- Sc₅SiTe₄ (R3̄m, rhombohedral): r²SCAN+rVV10 density 5.20 g/cm³, energy relative to competing phases 13 meV atom⁻¹, E_coh per atom 4.86 eV per atom, total density of states (TDOS) at EF 0.49 per eV per atom
- Li₅BiS₄ (P2/m, monoclinic), temperature: 900, bands: hse06, carriers: electrons, doping: 19: AMSET without the carriers' screening of phonons (r²SCAN's bands fitted to HSE06's, with spin-orbit coupling) S (AMSET, ne = 10¹⁹ cm⁻³, T = 900 K) -475 μV K⁻¹, AMSET power factor at 900 K and optimal electron doping 2.4 μW/(cm K²), peak n-type thermoelectric power factor S²σ at 900 K along the most favorable axis, from AMSET 5.9 μW/(cm K²), thermoelectric power factor (PF) anisotropy ratio, best/worst axis, with electron doping optimised for the best axis (AMSET, T = 900 K) 13.7, peak n-type ZT at 900 K with an assumed lattice thermal conductivity 0.20
- scheelite-type potassium pertechnetate: HSE06 hybrid DFT net spin moment 0.00 μB per atom
- ScNi₅ (P6/mmm, hexagonal): r2SCAN meta-GGA average volume per atom 12.5 Å3/atom [measured: volume = 12.34 Å³/atom (diffraction)]
- Ti8C2N3 (C2/m): isotropic Eliashberg theory in r²SCAN superconducting critical temperature Tc (isotropic Migdal–Eliashberg, r2SCAN) 0.2 K
- beta-Mg3As2 (P-3m1): DD-r²SCANH with spin-orbit coupling calculated Eg 1.85 eV [measured: Mg3As2 (cubic, Ia-3): band gap = 2.6 eV]
- RbNaCoO3 (C2/c): r²SCAN+U ΔHf -1.39 eV per atom
- KAs (P2₁2₁2₁, orthorhombic): r2SCAN meta-GGA density 3.02 g/cm³, energy relative to competing phases -24 meV atom⁻¹, E_coh per atom 2.45 eV per atom
- Mn₇Fe (Fm3̄m, cubic): r²SCAN+DMFT at 600 K with a fixed double counting DMFT-calculated visible light transmission (VLT) through a 10 nm metal layer 18 %, paramagnetic gap from the DMFT optics calculation 0.0 eV, ∫σ_DMFT(ω)dω/∫σ_band(ω)dω for ħω below 0.5 eV 44 %, DMFT absorption coefficient at 5000 nm 29.9 per μm, DMFT reflectance at 5000 nm 85 %, flat-surface solar absorptivity calculated by DMFT 31.4 %
- CaV2O6 (C2/m): r²SCAN+rVV10 net spin moment 0.00 μB per atom
- TlDyTe₂ (R3̄m, rhombohedral): r2SCAN meta-GGA density 7.43 g/cm³, energy relative to competing phases -57 meV atom⁻¹ [measured: density = 7.39 g/cm³ (α-NaFeO2 type, X-ray density)]
- YHS (P6̄m2, hexagonal): Slack's formula on r²SCAN's elastic constants κ_lat at 300 K from Slack's equation 51.0 W m-1 K-1
- LiSi₂N₃ (Cmc2₁, orthorhombic): r2SCAN meta-GGA lattice thermal conductivity κa at 300 K from r2SCAN BTE calculations 50.34 W m-1 K-1, κL along b at 300 K (r2SCAN, phonon BTE) 70.14 W m-1 K-1, phonon thermal conductivity along the c axis at 300 K from r2SCAN Boltzmann transport calculations 66.58 W m-1 K-1, phonon MFP at 50% of cumulative κL at 300 K from the Boltzmann transport equation with r2SCAN 138.2 nm, isotope-pure κph at T = 300 K, averaged over directions (BTE, r2SCAN) 65.44 W m-1 K-1, four-phonon contribution to the total scattering rate of heat-carrying phonons at 300 K (BTE, r2SCAN) 7.0 %
- Ba₂ZnSb₂ (Ibam, orthorhombic): r²SCAN+rVV10 shear modulus of elasticity 20 GPa, Young's modulus (Y) 50 GPa
- BaIn₄Se₇ (Pmn2₁, orthorhombic): r²SCAN+rVV10 net spin moment 0.00 μB per atom
- CsSb₂S₄ (P1̄, triclinic): HSE06+D3 calculated Eg 1.75 eV [measured: optical gap = 2.05 eV (at an unstated temperature)]